| formula | space group | system | observed | functional | remark | result |
|---|---|---|---|---|---|---|
| AgInTe2 (11-20) surface | R3m | slab thickness = 9.3 Å | - | WC | - | CBM depth below vacuum 4.36 eV |
| rhombohedral As | - | sheet, 2 ML | bulk As (orthorhombic, Cmce): band gap = 0.3 eV (approximate, electrical gap, conductivity vs temperature) | hybrid DFT (HSE06) | - | calculated minimum direct band gap 0.926 eV |
| CaPt3O4 | Pm-3n | neutral O vacancy defect, 32-atom supercell, referenced to the pure elements | - | DFT (PBEsol) | doubtful: it includes the strain energy of another functional's geometry | formation enthalpy 3.07 eV |
| chalcopyrite AgGaTe2 | - | Sn dopant on a Ga site, 1 in every 8 substituted | - | DFT (r2SCAN) | doubtful | total magnetic moment per cell 0.500 μ_B; maximum local spin moment 0.068 μ_B |
| HfTa2C3 | - | (001) film, film thickness ~10 Å, {110}-oriented with respect to the parent cubic axes, Al in place of the outermost Ta | - | DFT (PBE) | - | average nearest-neighbour interatomic distance 2.169 Å; thickness d from the bottommost to the topmost atom 8.005 Å; shortest interatomic distance between a substituted site and the remainder of the film 2.104 Å |
| SrAg2AlSb (1 0 0) surface | I4mm | slab thickness = 6.7 Å | - | PET-OMat-S (machine-learned potential) | - | surface energy σ 0.65 J m-2 |
| B2NP (11-20) surface | R3m | slab thickness = 4.3 Å | - | DFT-LDA | - | surface energy σ 1.27 J m-2 |
| ZnSiP2 (11-20) surface | R3m | slab thickness = 5.7 Å | - | DFT (PBEsol) | - | work function 5.49 eV |
| AlBN2 (11-20) surface | P3m1 | slab thickness = 5.7 Å | - | HSE06@PBE | - | CBM depth below vacuum 2.39 eV |
| ZrTi3Si4 | Pm | Na dopant on a Zr site, 1 in every 4, with -2.4% equibiaxial strain parallel to (100) in the ordered crystal's frame | - | r2SCAN+D3(BJ) | - | density of states within about 0.4 eV of the Fermi energy 0.396 states/eV per atom |
| WMoGeSi3 (0 1 0) surface | Amm2 | slab thickness = 4.6 Å | - | DFT (r2SCAN) | - | average nearest-neighbour interatomic distance 2.523 Å; slab thickness between the outermost nuclei 3.024 Å; shortest nearest-neighbor distance 2.468 Å |
| Hf3Ti2N5 | R-3m | Sn substituting for Ti, 25% Sn | - | DFT (PBEsol) | - | average distance from the dopant site to its 6 nearest neighbors 2.981 Å; relative change in volume per atom 9.559 % |
| MoN | P6_3/mmc | neutral N self-interstitial, 32-atom simulation cell | - | TPSS | - | density of states within about 0.4 eV of the Fermi energy 0.361 states/eV per atom |
| LaTaO4 (0 1 0) surface | P2/c | slab thickness = 11.3 Å | - | r2SCAN+D3(BJ)-ATM | - | surface energy σ 0.84 J m-2 |
| K4Sb3 | Cmcm | - | - | PBE+D3(BJ) | - | density of states within about 0.4 eV of the Fermi energy 0.339 states/eV per atom |
| GaAl4P3As2 | Cm | neutral P-on-As antisite (next to 1 Al and 3 Ga), 30-atom cell, from the pure elements | - | PBE+D3 | doubtful: it includes the strain energy of another functional's geometry | formation enthalpy -0.28 eV |
| WC-type TaN (11-20) surface | - | slab thickness = 7.4 Å | - | WC | doubtful: it includes the strain energy of another functional's geometry | surface energy σ 3.54 J m-2 |
| Au2PbP2 | Cmcm | neutral P-on-Au antisite defect (3-fold site), 30-atom supercell, referenced to the pure elements | - | SCAN | doubtful: it includes the strain energy of another functional's geometry | formation enthalpy 1.39 eV |
| FeCoNi | - | (100) film, thickness ≈ 12 Å, indexed as {0001} in the underlying hexagonal cell, Rh substituted for the outermost Co | - | DFT-LDA | - | density of states within about 0.2 eV of the Fermi energy 1.458 states/eV per atom; spin polarization near E_F 7.74 %; maximum local spin moment 1.718 μ_B |
| ScAl4GaN6 | Cm | - | - | PET-OMAD-S (machine-learned potential) | - | average volume per atom 9.0 Å3/atom |
| Ga5As4Sb | R3m | (11-20) surface, 8.3 Å film | - | DFT (PBEsol) | doubtful: it includes the strain energy of another functional's geometry | surface energy σ 0.63 J m-2 |
| CoSe | P-3m1 | Fe dopant on a Co site, 1 in every 18 substituted | - | DFT (r2SCAN) | doubtful | density of states within about 0.4 eV of the Fermi energy 0.776 states/eV per atom |
| BN | Fmm2 | sheet, 1-layer-thick film | BN (cubic, F-43m): electron affinity = -0.3 eV | HSE06@PBE | - | CBM depth below vacuum 0.99 eV |
| tetragonal zircon BiVO4 | - | - | volume = 14.63 Å³/atom (diffraction) | SevenNet-0 (machine-learned potential) | - | average volume per atom 14.9 Å3/atom |